Crystal	Symmetry	System	Method	Result	observed
M'-type TaLuO4	-	+0.5% [010] uniaxial strain	GGA-PBEsol	volume 11.8 Å³ per atom	unstrained TaLuO4 (P2/c): volume = 11.92 Å³/atom (diffraction)
tetragonal VLiF4	#109	(100) plane strained biaxially by +1.2%	GGA-PBE	largest spin moment on one atom 1.868 μB	-
cubic AlCuCs2I6	#225	-	PET-OMAD-S (machine-learned potential)	volume 35.2 Å³ per atom	-
L10-ordered MnIr	-	(110) plane strained biaxially by -2.4%	GGA-PBE	density of states within about 0.4 eV of the Fermi level 0.991 states/eV per atom; largest spin moment on one atom 2.229 μB; energy relative to the unstrained cell 22.86 meV/atom; mean in-plane stress, positive in tension -12.17 GPa	-